Crystal, Symmetry, Case, Functional, Remark, Calculated bandgap [eV], lab value
SrMgAu2, P4/mmm, on the lattice of CaMgAu2, DFT-HSE06, -, 0.0, -
SrPb5Te6, C2/m, "+4.5% biaxial strain in the (010) plane, other dimensions held", DD-RSH-CAM, -, 1.5, -
La5YAu4Ag2, I4mm, -, optB86b-vdW, -, 0.0, -
Al2In4As3P3, P3m1, -, DFT-r2SCAN, -, 1.1, -
CaAuAs, P-6m2, -, r²SCAN+D3(BJ)-ATM+SOC, -, 0.0, -
half-Heusler PtTiGe, -, -3% (110) biaxial strain, WC, -, 0.7, -
YTaAs, I4/mmm, -, DFT-HSE06, -, 0.0, -
TaNbCN, P-6m2, -, DFT-r2SCAN, -, 0.0, -
InPdRuCa, F-43m, -, HISS+SOC, -, 0.0, -
BaPdSiGe2, I4mm, "+3% biaxial strain in the (100) plane, other dimensions held", DFT-HSE06, -, 0.0, -
ZrKF5, Immm, -0.5% (001) biaxial strain, DD-r²SCANH, -, 12.8, -
Sc5YN6, P-3m1, -, WC, -, 0.0, -
Ga3Cu6SrBa2, C2/m, -, HISS, -, 0.0, -
MgLa2, Cmcm, -0.5% biaxial strain in the (001) plane, DFT-HSE06, -, 0.0, -
Pd3Mg2Sb, P-3m1, "+2.4% (0001) biaxial strain, out-of-plane dimension fixed", HSEsol, -, 0.0, -
Ga4NP2As, Cm, +1.2% biaxial strain in the (001) plane, r²SCAN+rVV10, -, 0.0, -
RhLi3O4, Cmmm, +1% (010) biaxial strain, r²SCAN+D3(BJ), -, 0.8, -
Cu2SrO2, I4_1/amd, uniaxial [001] strain of -1%, HSE03, -, 3.0, unstrained Cu2SrO2 (I41/amd): band gap = 3.3 eV (298 K)
HfIr2Ga, I4/mmm, -, HSE03+SOC, -, 0.0, -
full-Heusler GaMnCo2, -, -, HSE12s, -, 0.0, "band gap = 0 eV (L2_1 full Heusler, metallic, no gap)"
MgLaAg2Hg2, P-3m1, -, HISS, -, 0.0, -
Sn6AsP5, Cm, -, rVV10, doubtful: the gap is so narrow that the bands may be crossed or inverted, 0.1, -
Mo2YLaN6, Amm2, -2.25% (010) biaxial strain, optB88-vdW, -, 0.6, -
CdCu2SiSe4, Pmn2_1, -, DFT-HSE06, -, 1.6, -
AuPd4La, Cmmm, with the lattice vectors of LaPd4Cu, DFT-HSE06, -, 0.0, -
ordered K0.5Na0.5BaBr3, R3, +0.75% (0001) biaxial strain, evGW@r²SCAN, -, 7.6, -
spinel cadmium indium oxide, Fd-3m, uniaxial [001] strain of +1%, PBE0, -, 3.2, -
Ga2AgLiTe4, I-4, -, DFT-HSE06, -, 1.9, -
Pt9CdIn2, P-3m1, -, DFT-HSE06, -, 0.0, -
Zr3NiO, Cmcm, +2% biaxial strain in the (001) plane, vdW-DF2, -, 0.0, -
CsNbCl6, R-3, at 8 GPa, M06-2X, -, 5.8, -
FeCu2GeSe4, I-42m, -, DFT-r2SCAN, -, 0.2, -